crystal  symmetry  case  experiment  functional  volume [Å³ per atom]
CdZn4S5  R3m  +2.25% uniaxial strain along [0001]  -  Stillinger-Weber (force field)  20.9
Ca3PF3  Pm-3m  -  -  PBEsol  20.4
Cd3ZnSe4  P3m1  under biaxial strain of -1.5% in the (0001) plane  -  PBEsol  26.3
bismuth  Im-3m  -  Bi (R-3m): volume 35.39 Å³/atom (diffraction)  PBEsol  29.9